Simulation summary

formula & symmetry & case & functional & remark & highest zone-center phonon [cm-1] & measured \\
\hline
Al$_{3}$PdZr$_{2}$ & R-3m & - & rev-vdW-DF2 & without LO-TO splitting & 443 & - \\
PtRhTi$_{2}$Ge$_{2}$ & P-6m2 & - & r2SCAN meta-GGA & without LO-TO splitting & 288 & - \\
AlNiMoW & F-43m & - & HISS & without LO-TO splitting & 323 & - \\
NbRh5 & Cmmm & +2.4% biaxial strain in the (001) plane, other dimensions held & r2SCAN meta-GGA & without LO-TO splitting & 226 & - \\
ordered Mg$_{0.25}$Cd$_{0.75}$S & I-42m & - & DFT (PBEsol) & without LO-TO splitting & 339 & - \\
YInO3 & Pnma & +2.25% shear strain between [001] and [010] & DFT (PBEsol) & without LO-TO splitting & 613 & unstrained YInO3 (P63cm): highest zone-centre phonon = 611 cm⁻¹ (powder, 295 K, Raman) \\
chalcopyrite BeSiN2 & I-42d & - & r2SCAN meta-GGA & without LO-TO splitting & 903 & - \\
TiBaO$_{3}$ & P2$_{1}$/m & - & r2SCAN meta-GGA & without LO-TO splitting & 820 & TiBaO3 (P4mm): highest zone-centre phonon = 515 cm⁻¹ (single crystal, Raman) \\
TiSnTe$_{4}$ & P2/m & P = 1.5 GPa & optB88-vdW & without LO-TO splitting & 234 & - \\
MgCd3Te4 & P-4m2 & - & r2SCAN meta-GGA & without LO-TO splitting & 265 & - \\
1T-NbTe$_{2}$ & - & +2.25% uniaxial deformation along [11-20], cell otherwise fixed & HSE06+D3(BJ) & without LO-TO splitting & 278 & unstrained NbTe2 (monoclinic distorted 1T, C2/m): highest zone-centre phonon = 254.1 cm⁻¹ (Raman spectroscopy) \\
Al$_{3}$Ga$_{2}$AgMg$_{3}$ & P-62m & - & SevenNet-0 (machine-learned potential) & without LO-TO splitting & 263 & - \\
RhAlH$_{6}$ & R-3m & - & PET-OMat-S (machine-learned potential) & without LO-TO splitting & 2025 & - \\
CsCu2BiCl6 & R-3 & -3% uniaxial strain along [0001], other dimensions held & r2SCAN meta-GGA & without LO-TO splitting & 276 & - \\
Al$_{3}$InP$_{3}$As & P3m1 & fixed InGa$_{3}$P$_{3}$As cell & DFT (PBEsol) & without LO-TO splitting & 450 & - \\
PtAg3 & Pm-3m & +2% uniaxial strain along [001], other dimensions held & r2SCAN meta-GGA & without LO-TO splitting & 169 & - \\